Computed values

Calculations on Fe3Ni4As4 (#121) (transition: Curie) with r2SCAN linear response yield a mean-field Curie temperature by linear response of 848 K, a Curie-Weiss temperature by linear response of 848 K, a magnon bandwidth by linear response of 154 meV and a spin-wave stiffness by linear response of 344 meV Å².
Calculations on KInBr2 (#11) with r2SCAN+rVV10 yield a net magnetic moment of 0.00 μB/atom.
Calculations on Sr2Mg2Pd6Pt3Al6 (#166) with GGA-PBE yield a calculated band gap of 0.00 eV.
Calculations on Mn6SiBC2 (#12) with r²SCAN yield a net magnetic moment of 1.47 μB/atom.
Calculations on Mn2Zn2N (I4/mmm) with GGA-PBE yield a net magnetic moment of 0.00 μB/atom.
Calculations on Ba2HfO4 (#139) with r²SCAN yield a density of 7.34 g/cm³, an energy above competing phases of -10 meV/atom and a cohesive energy of 6.54 eV/atom.
With GGA-PBE, we obtain for monoclinic sodium metathioantimonite a net magnetic moment of 0.00 μB/atom.
With r2SCAN+rVV10, we obtain for K2ReBr2Cl4 (#139) a volume of 27.2 Å³/atom.
Calculations on Pd6In2B (#164) with r²SCAN yield a volume of 15.2 Å³/atom.
Calculations on C15 ZrW2 with r²SCAN yield a shear modulus of 93 GPa and a Young's modulus of 245 GPa.
With r2SCAN+rVV10, we obtain for Sc2ZrAs2Se2 (#194) a net magnetic moment of 0.00 μB/atom.
Calculations on NaCr3O8 (#12) with r²SCAN yield a density of 3.25 g/cm³, an energy above competing phases of -34 meV/atom and a cohesive energy of 4.88 eV/atom.
Calculations on tetraarsenic trisulfide (#146) with HSE yield a calculated least direct gap of 2.32 eV.
Calculations on CuMnO2 (#131) with r2SCAN+U yield a net magnetic moment of 1.00 μB/atom.
With GGA-PBE, we obtain for NaZnGe (#194) a formation energy of -0.05 eV/atom.
With r²SCAN, we obtain for RbFe4Ni3As2 (#166) a bulk modulus of 77 GPa.
With r²SCAN, we obtain for CoAsTe (#14) a volume of 18.4 Å³/atom.
Calculations on LaPtGa (#198) with r²SCAN yield a net magnetic moment of 0.00 μB/atom.
With r2SCAN+rVV10, we obtain for ordered MnSe0.5S0.5 (#26) a density of 4.03 g/cm³, an energy above competing phases of 18 meV/atom and a cohesive energy of 4.17 eV/atom.
Measurements on MnSiO3 (P-1) find a volume of 11.60 Å³/atom (diffraction). With r2SCAN+U, we obtain for MnSiO3 (Pbcn) a volume of 11.7 Å³/atom.
Calculations on MgAlSe2Br (#156) with r²SCAN yield an electronic permittivity by r2SCAN of 4.49.
Calculations on FeCl3·2H2O (C2/m) with r2SCAN+rVV10 yield a volume of 13.2 Å³/atom.
With GGA-PBE, we obtain for Sc5Sn3 (#193) a net magnetic moment of 0.00 μB/atom.
With r²SCAN, we obtain for Th2CoSi3 (#191) a shear modulus of 87 GPa and a Young's modulus of 213 GPa.
Calculations on AgSO4 (P-1) with r²SCAN yield a formation energy of -1.01 eV/atom.
With PBE linear response, mean field, we obtain for Mn3Fe3Si2P (P-62m) (transition: Curie) a mean-field Curie temperature by linear response of 1414 K.
With r²SCAN, we obtain for BaAlH3 (#11) a volume of 16.0 Å³/atom.
With HSE, we obtain for Pb2BeF6 (#164) a volume of 12.4 Å³/atom.
With r²SCAN, we obtain for LiNiCoF6 (#102) a formation energy of -2.44 eV/atom.
With r2SCAN+U, we obtain for Mn2CrO4 (C2/c) a calculated least direct gap of 1.40 eV.
With r2SCAN+rVV10 fit to orders, Monte Carlo, we obtain for In2CrBr4 (#64) a Curie temperature by the fit to orders of 302 K.
Calculations on HgCdP4N8 (C2) with r²SCAN yield a bulk modulus of 161 GPa.